Computed values

Calculations on ThPt$_3$Hg (space group I4/mmm) (spin-restricted) with r²SCAN+rVV10 yield a volume of 19.5 Å³ per atom.
With DFT-r2SCAN, we obtain for Pt2In3 (space group P-3m1) a volume of 20.1 Å³ per atom.
Calculations on MgPd$_2$Ga$_2$Sn (space group R3m) with DFT-r2SCAN yield a volume of 19.2 Å³ per atom.
Calculations on tetragonal TiRh with DFT-r2SCAN yield a volume of 14.7 Å³ per atom. In the lab, TiRh (P4/mmm) shows a volume of 14.95 Å³/atom (diffraction).
With r²SCAN+rVV10, we obtain for ThSnF8 (space group P4bm) a volume of 14.9 Å³ per atom.
Calculations on CuNF (space group R-3m) with r²SCAN+D4 yield a volume of 13.9 Å³ per atom.
Calculations on Ba$_4$BiAs (space group P4/nmm) with DFT-PBE yield a volume of 42.2 Å³ per atom.
With r²SCAN+rVV10, we obtain for LaPd2Pb (space group Pmma) a volume of 22.7 Å³ per atom.
With r²SCAN+rVV10, we obtain for Rb6Ba3P4S16 (space group P-4) a volume of 28.4 Å³ per atom.
Calculations on PtW$_2$Mo$_6$Se$_{16}$ (space group P3m1) with r²SCAN+rVV10 yield a volume of 20.7 Å³ per atom.
Calculations on tetragonal ZnIr2B2 (space group I4/mmm, tetragonal) with DFT-r2SCAN yield a volume of 11.1 Å³ per atom. In the lab, it shows a volume of 11.08 Å³/atom (diffraction).
Calculations on LaPdCu$_4$ (space group F$\bar{4}$3m) with DFT-r2SCAN yield a volume of 15.3 Å³ per atom.